formula  space group  theory  MLIP-predicted bulk modulus (Reuss average) at room temperature [GPa]  experiment
hexagonal niobium disilicide  -  a learned potential, Reuss's bound at 300 K, on a structure that the potential relaxed and DFT didn't  179.8  bulk modulus 191.5 GPa (single crystal, resonant ultrasound spectroscopy)
antiperovskite La3AlN  Pm-3m  a learned potential, Reuss's bound at 300 K, on a structure that the potential relaxed and DFT didn't  74.1  -